Computed values

SbAsI₆ (R3), ultrathin sheet, layer count 1 by PBE+D3(BJ) => ionization potential 6.00 eV
rutile TiO2 (P42/mnm), (110) surface, 6.5 Å film by r²SCAN => ionization potential 7.82 eV [experiment: ionisation energy 8.2 eV ((110) face)]
MgGeO3 (C2/m), (100) surface, 12.4 Å film by PBEsol => ionization potential 7.92 eV
calcium plumbate (010) surface (Pbam), 4.9 Å thick film by PBEsol => ionization potential 5.07 eV